Calculated properties

Q: What does HSE06 give for ordered Al$_{2}$Se$_{2.5}$S$_{0.5}$ [No. 1]?
A: The calculated electronic band gap is 2.93 eV.

Task: estimate the mBEEF result for Sc$_{2}$Ag$_{3}$ [No. 139] (pressurized to 5 GPa).
Answer: calculated electronic band gap 0.00 eV

Q: What does r²SCAN+SOC give for TiTa$_{2}$Mo [No. 71]?
A: The calculated electronic band gap is 0.00 eV.

Task: estimate the AM05 result for wurtzite ZnTe (shear strain of +3.6% between the [11$\bar{2}$0] and [0001] directions).
Answer: calculated electronic band gap 1.22 eV
Experiment gives ZnTe (P63mc) a band gap of 2.3 eV (nanostructure, micro-photoluminescence of single nanowires at room temperature).